| crystal | symmetry | system | experiment | method | remark | result |
|---|---|---|---|---|---|---|
| TiMoSeTe3 | P3m1 | -1.5% uniaxial strain along [11-20] | - | rev-vdW-DF2 | - | mean transverse strain ε_trans 0.601 % |
| LaYO3 (lanthanum yttrium oxide) | R-3c | - | - | PW91 | doubtful | electron band mass 0.61 m_e |
| theta-tantalum nitride | P-6m2 | +0.8% uniaxial strain along [1-100] | unstrained TaN (P-6m2): volume = 10.78 Å³/atom (diffraction) | vdW-DF | - | V/N 11.3 Å^3/atom |
| chalcopyrite copper aluminum disulfide | - | +2% uniaxial strain along [001] | - | PET-OMat-S+D3(BJ) (machine-learned potential) | - | elastic strain energy 1.287 meV/atom; tension-positive uniaxial stress 1.171 GPa |
| tetragonal Tl-2201 | - | - | - | MACE-MPA-0 (machine-learned potential) | - | enthalpy of formation -1.54 eV per atom |
| InB2P3 | Cmcm | - | - | LDA | - | theoretical electronic band gap 0.00 eV |
| RbNaHI | P4mm | - | - | HSE06@PBE | - | theoretical minimum direct band gap 4.594 eV |
| LiAgTa2O6 (lithium silver tantalum oxide) | R3 | - | - | r2SCAN0 | - | theoretical minimum direct band gap 4.657 eV |
| Y4AgHg2Ga | R-3m | - | - | MACE-MPA-0 (machine-learned potential) | - | G_H 24.57 GPa; Young's modulus (Voigt–Reuss–Hill average) 65.16 GPa; stiffness matrix element C11 101.5 GPa; stiffness matrix element C12 46.45 GPa; stiffness matrix element C13 39.51 GPa; stiffness matrix element C33 108.4 GPa |
| InAlPSb | Pmm2 | - | - | PBE | - | min. optical phonon freq. at Γ (imag. as negative) 64.54 cm⁻¹ |
| wurtzite cadmium telluride | - | -1% biaxial strain in the (0001) plane | CdTe (P63mc): band gap = 1.47 eV (film, UV-Vis absorption) | PBE | - | theoretical minimum direct band gap 0.613 eV |
| NaSbF4 | R-3m | - | - | PET-MAD-S 1.6 (machine-learned potential) | - | stiffness matrix element C44 29.39 GPa |